Computed values

Formula; Symmetry; Case; Method; Remark; Result; measured
Ba3 Ga1 O1; Pm3̄m; -; MACE-MPA-0 (machine-learned potential); without LO-TO splitting; maximum zone-center phonon frequency (no LO-TO splitting) 116 1/cm; -
cubic ReO₃; Pm3̄m; uniaxial ε_[111] = +1.5%, ε_⊥ = 0; r2SCAN+D3(BJ)-ATM; -; "DOS near E_F (about ±0.2 eV) 0.219 states/eV per atom; Fermi velocity averaged over the Fermi surface 8.747 10⁵ m/s; intraband plasma frequency ω_p (isotropic average) 5.794 eV; ab-plane unscreened plasma frequency 5.766 eV; Drude plasma frequency for light polarized along c 5.850 eV; direction-averaged resistivity scaling figure of merit (ρ_0λ) 13.12 10⁻¹⁶ Ω m²"; "ReO3 (Pm-3m): plasma energy 5.5 eV (by Drude analysis of optical data, on a bulk sample); unstrained ReO3 (Pm-3m): plasma energy 5.5 eV"
Al3 In1 Ti2; Cmmm; -; PBEsol; -; ΔE_f -0.3 eV atom⁻¹; -
Mg2Sn2P3Sb; C2; -; SevenNet-0 (machine-learned potential); -; θ_D^el 229.4 K; -
B1 Li1 S4 Si1; I4̄; -; LDA; -; calculated lowest direct bandgap 2.751 eV; -
HfSnS3Se; Pm; -; r2SCAN+D3(BJ); without LO-TO splitting; maximum zone-center phonon frequency (no LO-TO splitting) 327 1/cm; -
Cd1 Se4 Te1 Zn4; Imm2; under 1.5 GPa pressure; r2SCAN+rVV10; -; calculated bandgap 1.2 eV; -
Ru1 Si2; Fm3̄m; -; SCAN; -; cell volume per atom 15 A^3/atom; -
As1 Be1 Ge1 P1; I2₁2₁2₁; -; LMBJ; -; electron band mass 0.38 m_e; -
gittinsite (CaZrSi₂O₇); -; -; HSE06+BSE; -; "E_B of the lowest-lying direct exciton 1.376 eV; lowest optically allowed excitonic transition energy 5.410 eV; index of refraction at 589 nm (excitons included) 1.885"; refractive index 1.736 (gittinsite, at 589 nm)
Ga2 In1 Pd3 Rh3 Zn3; Cmm2; under 8 GPa pressure; HSE06; without LO-TO splitting; maximum zone-center phonon frequency (no LO-TO splitting) 255 1/cm; -
As1 Ba4 Sb1; P4/mmm; -; OFR2; -; DOS near E_F (about ±0.2 eV) 0.667 states/eV per atom; -
Al1 Hf2 Ni2 Sb1; I4̄2d; -; SevenNet-l3i5 (machine-learned potential); -; compression modulus 137 GPa; -
pyrite-type PdSe₂; -; under biaxial strain of +0.75% in the (001) plane; PBEsol; -; cell volume per atom 19 A^3/atom; unstrained PdSe2 (Pbca): volume 21.20 Å³/atom (diffraction)
Mo1 N1; P6₃/mmc; +2.4% biaxial (112̄0) strain at constant perpendicular cell length; SevenNet-0 (machine-learned potential); -; lowest zone-center optical phonon frequency (negative if imaginary) 70.59 1/cm; -
Pt4Pd3Si; I4/mmm; -; BEEF-vdW; -; ΔE_f -0.2 eV atom⁻¹; -